Simulation summary

At the r2SCAN+rVV10 level, Th2BI2 in R-3m shows a cell volume per atom of 31 Å3/atom. At the r2SCAN level, the (100) surface of TlSb in C2/m shows a work function φ of 3.6 eV. According to r2SCAN, quasi-harmonic to first order, Ca3YZn4 in Amm2 has an average linear CTE at room temperature (r2SCAN) of 18.0 ×10⁻⁶ K⁻¹, a Grüneisen γ (300 K, r²SCAN) of 1.26 and a r2SCAN thermal pressure coefficient at room temperature of 2.05 MPa/K. According to r2SCAN, ordered CuGa₀.₅Al₀.₅Te₂ in I4̄, no. 82 has an enthalpy of formation of -0.4 eV/atom. According to r2SCAN+rVV10, HfLi₂As₂ in P3̄m1, no. 164 has a net magnetization of 0.0 μ_B/atom. At the r2SCAN level, Zr₂Sb₃ in R3̄, no. 148 shows a calculated electronic band gap of 0.0 eV. At the HSE06 level, AuCl₂ in P1̄, no. 2 shows a calculated smallest valence-to-conduction band separation at the same k-point of 1.82 eV. At the r2SCAN+rVV10 level, AgYSrS₃ in Cmcm, no. 63 shows a modulus of rigidity of 21 GPa and a tensile modulus of 56 GPa. According to PBEsol, with HSE06's band energies, perovskite GaNdO₃ has an acoustic phonon contribution to electron resistivity (to the nearest 5%) of 5 %, a momentum relaxation time τm of electrons of 30 fs, a μn from full matrix elements, maximum over axes of 130 cm²/Vs, a thermopower magnitude at an electron density of 10¹⁸ cm⁻³ from the same model of 340 uV/K, a DOS effective mass m*d of electrons with HSE06 band energies of 0.45 m0 and an electron weighted mobility μw (mobility × DOS mass^(3/2)) of 35 cm²/Vs. According to r2SCAN's bands fitted to HSE06's (with spin-orbit coupling), LaAsP₄ in P2₁/m, no. 11 has a HSE06+SOC band gap of the bands used of 0.60 eV. According to r2SCAN+rVV10, the (011) surface of C6O3N6 in P212121 (remark: perhaps lowered by a distortion) has a surface energy γ of 0.1 J m⁻². At the r2SCAN level, GaCu₂BSe₄ in I4̄, no. 82 shows a lattice thermal conductivity along the a axis at room temperature from the Boltzmann transport equation with r2SCAN of 5.19 W/m·K, a lattice contribution to the thermal conductivity along b at room temperature (Boltzmann transport, r2SCAN meta-GGA) of 5.19 W/m·K, a c-axis lattice thermal conductivity at room temperature from the Boltzmann transport equation with r2SCAN of 5.70 W/m·K, a κ-weighted median phonon MFP (r2SCAN, BTE, 300 K) of 115.4 nm, an average lattice thermal conductivity κL at room temperature without isotope scattering (Boltzmann transport equation, r2SCAN) of 5.46 W/m·K and a Γ_4ph/Γ_total of heat-carrying phonons at room temperature (r2SCAN, BTE) of 8.5 %. According to r2SCAN+U, NiSb2O4 in P42/mbc has a cell volume per atom of 15 Å3/atom. Measurements on it find a volume of 14.79 Å³/atom (diffraction). According to r2SCAN, Ba₃NaO₂ in P2₁/m, no. 11 has a crystal density of 2.98 g cm⁻³, an E_compound − E_competing phases of 42 meV/atom, an E_coh of 3.97 eV/atom and a DOS(EF) of 0.59 per eV per atom. At the Boltzmann equation in r2SCAN+rVV10 level, MgGeAs2 in I-42d shows a wave-like tunneling fraction of the lattice thermal conductivity at room temperature from the Boltzmann transport equation with r2SCAN of 1.00 %, a ratio of maximum to minimum directional lattice thermal conductivity at room temperature from the Boltzmann transport equation with the r2SCAN functional of 1.12, a worst-direction phonon thermal conductivity kph at room temperature (Boltzmann transport, r2SCAN) of 14.29 W/m·K, a mean ratio of phonon line width to phonon frequency at room temperature (DFT-BTE, r2SCAN) of 0.60 % and a direction-averaged lattice thermal conductivity κL at room temperature from dispersion-corrected r2SCAN of 14.8 W/m·K. According to r2SCAN, Pr2Ni2Cd in P4/mbm (remark: 4f moments left out) has a net magnetization of 0.0 μ_B/atom.